Formula & Space group & System & Method & Result & experimental value \\
\hline
GeSi3 & R3m, no. 160 & +0.75% equibiaxial strain in (0001) & PBEsol & calculated smallest direct gap 0.913 eV & - \\
tantalum monoxide & Pm-3m, no. 221 & - & r²SCAN & volume 12.4 Å³/atom & TaO (Fm-3m): volume 10.50 Å³/atom (diffraction) \\